Computed values

- wurtzite MgO (#186): WC electron effective mass m* 0.34 m₀
- TiO2 (#137), lattice fixed to that of HfO2: GW (G₀W₀@PBE) calculated direct band gap 3.190 eV; vs experimental value: unstrained TiO2 (anatase, I41/amd): smallest direct gap 3.98 eV (experiment quoted from earlier work)
- CsRbSr2Cl6 (Amm2), -1% biaxial strain in the (001) plane: GGA-PBE volume per atom 34.1 A^3/atom
- Ni7Si4 (#187), under biaxial strain of +0.5% in the (0001) plane: WC DOS within ~0.4 eV of E_F 0.485 states/eV per atom
- SnSSe, free-standing 2D crystal: GGA-PBE (remark: doubtful) electron affinity 5.12 eV
- V3B4 (#71), under biaxial strain of +1% in the (010) plane: GGA-PBEsol calculated energy gap 0.00 eV
- HgCdTe2 (#115): r²SCAN+SOC (remark: doubtful: it includes the strain energy of another functional's geometry) E_f -0.39 eV atom⁻¹
- BiLiO3 (#167): SevenNet-0 (machine-learned potential) elastic constant C44 59.06 GPa
- GeSi7 (#115), under biaxial strain of -1% in the (001) plane: GGA-PBE m_h* (harmonic average over directions) 0.199 m₀, elastic strain energy 2.167 meV atom⁻¹, direction-averaged in-plane stress σ_ip (positive for tension) -1.671 GPa
- cubic perovskite RbMnF3 (Pm-3m): LDA highest spin moment of any atom 4.310 Bohr magnetons
- Cr7Ta6 (#166), lattice fixed to that of W6Cr7: LDA DOS within ~0.4 eV of E_F 0.879 states/eV per atom
- InAu3 (#221): GGA-PBEsol DOS within ~0.2 eV of E_F 0.314 states/eV per atom, relative energy E_rel (reference: P-3m1 structure) -108.9 meV atom⁻¹